## Tl6Sr7Br2 (space group No. 139)
DFT-r2SCAN results
mean atomic volume: 33.0 Å³/atom

## BeICl (space group No. 65)
rev-vdW-DF2 results
net magnetization: 0.00 μB per atom

## TlIrI6 (space group R-3)
rev-vdW-DF2 results
formation enthalpy: -0.11 eV atom⁻¹

## FeNiLi2O4 (space group No. 10)
r²SCAN+U results
mass density: 4.55 g/cm3
energy above the lowest-energy combination of other phases: 37 meV/atom
density of states at the Fermi level: 0.25 per eV per atom

## Zn3CuRhCa (space group No. 187)
DFT-r2SCAN results
mass density: 6.79 g/cm3
cohesive energy (E_coh): 3.02 eV atom⁻¹
density of states at the Fermi level: 0.367 per eV per atom

## SnCuSc (space group No. 186)
DFT-r2SCAN results
rms electron velocity at the Fermi level: 4.44 10⁵ m/s

## β-SnSe
r²SCAN+rVV10 results
mean atomic volume: 26.4 Å³/atom
measured: SnSe (Fm-3m): volume = 27.27 Å³/atom (diffraction)

## IrTeI (space group C2/m)
DFT-HSE06 results
theoretical energy band gap: 1.16 eV

## SnRh2Lu (space group No. 225)
DFT-r2SCAN results
largest site-resolved magnetic moment: 0.36 μB
spontaneous magnetization: 0.12 T
magnitude of the spin polarisation P at the Fermi energy: 14 %
energy change from FM to the most stable non-FM ordering: 10 meV per magnetic atom

## Sn2Ca2S3I2 (space group No. 164)
DFT-r2SCAN results
electron DOS mass: 0.52 mₑ
lightest principal electron mass: 0.32 mₑ
electron effective mass in the heaviest direction: 3.32 mₑ
CB to CB+1 separation ΔE at the CBM k-point: 1.21 eV
m*_DOS,h: 0.51 mₑ
hole effective mass in the lightest direction: 0.48 mₑ

## Sc2PS (space group R-3m)
DFT-r2SCAN results
net magnetization: 0.00 μB per atom

## GeF2 (space group Pnma)
r²SCAN, an upper bound results
polar well depth: 0.0 meV/atom
ferroelectric switching barrier: 0.0 meV/atom

## AgCsH2 (space group No. 123)
r²SCAN+rVV10 results
mass density: 4.39 g/cm3
energy above the lowest-energy combination of other phases: 55 meV/atom
cohesive energy (E_coh): 2.25 eV atom⁻¹

## Pt4CsGe3 (space group No. 123)
r²SCAN+rVV10, from the Fermi surface results
⟨ħω_p⟩: 3.60 eV

## SnLiP (space group No. 160), element: Li
PBEsol, harmonic results
PBEsol frequency of the lowest zone-center optical mode (imaginary given as negative): 26 cm^-1
PBEsol maximum zone-center phonon frequency without the nonanalytic term: 345 cm^-1
lowest phonon frequency at cell-doubling q-points (PBEsol, negative if imaginary): 11 cm^-1
largest imaginary phonon frequency from PBEsol (shown as negative, 0 if none): 0 cm^-1
highest phonon frequency calculated with PBEsol: 361 cm^-1
mean vibrational frequency calculated with the PBEsol functional: 188 cm^-1

## LiI (space group P4/nmm), temperature: 300, bands: hse06, carriers: holes, doping: 19
r²SCAN's bands fitted to HSE06's (with spin-orbit coupling) results
band gap used in the calculation (HSE06 with spin-orbit coupling): 4.58 eV

## Sm2OSF2 (space group P63/m), temperature: 300
Boltzmann equation in r²SCAN results
directionally averaged lattice thermal conductivity κL at 300 K from the r2SCAN phonon BTE: 3.87 W m⁻¹ K⁻¹
lattice thermal conductivity along the least conductive direction at 300 K (r2SCAN): 2.36 W m⁻¹ K⁻¹
κL,max/κL,min (r2SCAN, 300 K): 2.9
r2SCAN average phonon linewidth-to-frequency ratio at 300 K: 1.7 %
proportion of κL due to wave-like phonon tunnelling at 300 K (Boltzmann equation, r2SCAN): 10 %

## SnCrCsSe4 (space group No. 6)
r²SCAN+rVV10 results
mass density: 4.84 g/cm3
energy above the lowest-energy combination of other phases: 0 meV/atom
cohesive energy (E_coh): 3.57 eV atom⁻¹

## CdAs2 (space group No. 33)
HSE06+D3 results
formation enthalpy: -0.04 eV atom⁻¹
measured: CdAs2 (I4122): formation enthalpy = -17.6 kJ/mol, or -0.0608 eV/atom (298.15 K)

## PdZrSb (space group No. 186)
DFT-r2SCAN results
mass density: 8.81 g/cm3
cohesive energy (E_coh): 4.88 eV atom⁻¹
density of states at the Fermi level: 0.336 per eV per atom

## corderoite (Hg3S2Cl2)
DFT-HSE06 results
theoretical energy band gap: 3.10 eV
measured: band gap = 2.56 eV (indirect)

## Hg2MgSr (space group No. 225), wavelength: 633, thickness: 10
PBEsol, from the optical spectrum results
plasma frequency of the Drude term: 6.38 eV

## K3Na(SO4)2 (space group P-3m1)
r²SCAN+rVV10 results
mass density: 2.80 g/cm3
energy above the lowest-energy combination of other phases: -5 meV/atom
cohesive energy (E_coh): 4.43 eV atom⁻¹
measured: density = 2.65 g/cm³ (glaserite)

## KPd2Te3 (space group R-3m)
r²SCAN+rVV10 results
net magnetization: 0.00 μB per atom